formula  space group  case  theory  remark  result  lab value
GeHfO8Si2  Imm2  -  AM05  -  theoretical band gap Eg 2.7 eV  -
CoGa2Mn  P4/mmm  -  DFT-PBE  -  magnetization M 0.6 Bohr magnetons per atom  CoGa2Mn (Fm-3m): saturation moment per atom = 0.335 μB (5 K, magnetometry)
Ga7Te10  R32  uniaxial strain ∥ [1-100]: +2.4%  MACE-MPA-0 (machine-learned potential)  -  elastic strain energy 1.760 meV per atom; applied uniaxial stress (σ > 0 for tension) 0.687 GPa  -
cubic double perovskite O6Pb2SbSc  -  -  hybrid DFT (HSE06)  -  theoretical min. direct gap 3.885 eV  -
CuPTe2  R-3m  -  LDA (VWN)  doubtful  average Fermi velocity 9.067 10⁵ m/s  -
Cr2LiLuO6  Pmn21  -  PBE+U  -  max. atomic spin moment ms 2.200 μB  -
CrSe2Te2V  P-6m2  -  rev-vdW-DF2  -  magnetization M 0.2 Bohr magnetons per atom  -
SnGeS4  P-3m1  +1.12% shear strain between [11-20] and [0001]  HSE06@PBE  -  theoretical band gap Eg 1.3 eV  -
AlCu  Pmmn  +3.6% biaxial strain in the (010) plane  DFT-PBE  without LO-TO splitting  ω_max(Γ) 316 cm-1  -
InAl2As3  C222  -  DFT-PBEsol  -  average electron effective mass 0.08 m_e  -
O3PdSr2  Immm  -  DFT (r2SCAN)  -  mean atomic volume 15 Å³/atom  volume = 15.05 Å³/atom (diffraction)
CsInO6Ti2  P4/mmm  -  SevenNet-l3i5 (machine-learned potential)  -  min. optical phonon freq. at Γ (imag. as negative) -223.0 cm-1  -
AsGa2P  Pmn21  -  r2SCAN+rVV10  -  mean atomic volume 21 Å³/atom  -
GaAl2AsSb2  Pm  +2.25% shear strain between [010] and [100]  DFT-PBE  -  average electron effective mass 0.05 m_e  -
CoTi  Pm-3m  -  PET-OMat-S (machine-learned potential)  -  Hill shear modulus 62.05 GPa; Young's modulus (Voigt–Reuss–Hill average) 163.1 GPa; single-crystal elastic constant C11 221.3 GPa; single-crystal elastic constant C12 108.4 GPa; single-crystal elastic constant C44 66.10 GPa; Poisson's ratio (Voigt–Reuss–Hill average) 0.314  shear modulus = 54 GPa, Young's modulus = 143 GPa, C11 = 203 GPa (rectangular parallelepiped resonance), C12 = 129 GPa (rectangular parallelepiped resonance), C44 = 68 GPa (rectangular parallelepiped resonance)
Hf3NbO8  P-4m2  -  DFT-PBE  -  min. optical phonon freq. at Γ (imag. as negative) -69.45 cm-1  -